HSE predicts that the V6Ta7 (10-11) surface (R-3m, rhombohedral) (film 4.3 angstroms in thickness) has a density of states within about 0.2 eV of the Fermi level of 1.031 states/eV per atom.
OFR2 predicts that Cu4Cd2TiSnSe4Te4 (Amm2) (remark: doubtful: it includes the strain energy of another functional's geometry) has an energy of mixing from Cu2CdSnSe2Te2 and Cu2CdTiSe2Te2 in the Fmm2 structure of 2.327 meV/atom.
PBEsol+DMFT predicts that the NiFeHfSi2 (100) surface (I-4m2, tetragonal) (film 7.4 angstroms in thickness) has a largest lasting moment of a d shell in the paramagnet of 0.734 μB, a largest instantaneous moment of a d shell of 1.827 μB and a mass enhancement of the quasiparticles of 1.468.
HSE gives the TiScO (110) surface (P4/nmm, tetragonal) (film 6.6 angstroms in thickness) a theoretical band gap of 0.00 eV.
r2SCAN+rVV10 gives the Mn5VNb4 (110) surface (P4/mmm, tetragonal) (film 4.2 angstroms in thickness) (remark: doubtful) a net moment of 0.72 μB per atom.
PET-MAD-S 1.6 (machine-learned potential) gives InMo3S3 (P63/m, hexagonal) (remark: without LO-TO splitting) a top optical phonon of 343 cm⁻¹.
r²SCAN predicts that the (11-20) surface of Cs2K2CdP2 (R-3m) (5.8 Å film) has a theoretical smallest direct gap of 0.816 eV.
HSE gives RuLa2Ca (C2/m, monoclinic) a density of states within about 0.2 eV of the Fermi level of 0.580 states/eV per atom.
MS1 gives HfMo3S4Te2Se2 (Cm) (remark: doubtful: it includes the strain energy of another functional's geometry) an energy of formation of -0.69 eV per atom.
HISS predicts that ordered ZnSe0.2Te0.8 (I-4m2, tetragonal) has a theoretical band gap of 2.39 eV.
BEEF-vdW predicts that Zn substituting for Bi in Bi2CuO4 (P4/ncc) (1 in 8) (remark: not the ground state; doubtful: the moment doesn't fit the electron count, so bands are partly filled on this k-mesh) has a net spin moment of the cell of 2.382 μB and a largest spin moment on one atom of 0.525 μB.
r2SCAN+D3(BJ) predicts that AgC4N3 (Ima2) (remark: doubtful: it relaxed to a cell whose proportions differ from the given one's by over 8%) has a theoretical band gap of 3.66 eV.
HSEsol predicts that the (100) surface of Pd2Ni (I4/mmm) (6.8 Å film) has a net moment of 0.63 μB per atom.
HSEsol predicts that a lutetium substitutional on bismuth (LuBi) in anti-ThCr2Si2-type BiLa2O2 (1 in every 5 substituted) (remark: doubtful: a missing or small moment may come from starting with too little spin, or none) has a density of states within about 0.4 eV of the Fermi level of 0.142 states/eV per atom.
r²SCAN predicts that the neutral zirconium vacancy (VZr) (site 1 of 2) in InZr2S4 (P2/m, monoclinic) (28-atom cell, chemical potentials of the pure elements) has a defect formation energy of 3.53 eV.
HSE gives the BiMgS2Br (100) surface (C2/m, monoclinic) (film 12.6 angstroms in thickness) an ionization potential of 5.81 eV.
optPBE-vdW gives the (10-11) surface of Ta6Fe7 (R-3m) (12.3 Å film) (remark: doubtful) a work function of 4.38 eV.
PET-OMat-S (machine-learned potential) gives a mercury substitutional on aluminum (HgAl) (12-fold site) in Al5Au7 (C2/m, monoclinic) (1 in every 15 substituted) a substitution energy of 1.19 eV.
r²SCAN predicts that Al3PdCa2SrGe2 (Amm2, orthorhombic) has a mean distance from Sr to its 15 nearest neighbours of 3.367 Å.
r2SCAN+rVV10 predicts that a neutral S-on-Se antisite (site 3 of 7) in Sn2Pt3S3Se7 (P3m1) (45-atom cell, from the pure elements) has a defect formation energy of -0.28 eV.
HSEsol+SOC predicts that AgSb2F12 (P-1, triclinic) has a theoretical band gap of 0.00 eV.
vdW-DF3-opt2 gives the NiIr4 (100) surface (I4/m, tetragonal) (film 6.0 angstroms in thickness) (remark: doubtful: it includes the strain energy of another functional's geometry) a surface energy of 3.59 J/m².
r²SCAN gives the neutral barium vacancy (VBa) in Al2PtBa (Cmcm, orthorhombic) (32-atom cell, chemical potentials of the pure elements) a defect formation energy of 2.43 eV.
GGA-PBEsol predicts that a zirconium substitutional on bismuth (ZrBi) in rhombohedral TaBiBa2O6 (1 in every 4 substituted) has a theoretical widest gap near the Fermi level of 2.281 eV and a theoretical gap between filled and empty levels of 0.000 eV. Experiment gives TaBiBa2O6 (R-3) a band gap of 3.2 eV (film, 40 nm, optical absorption).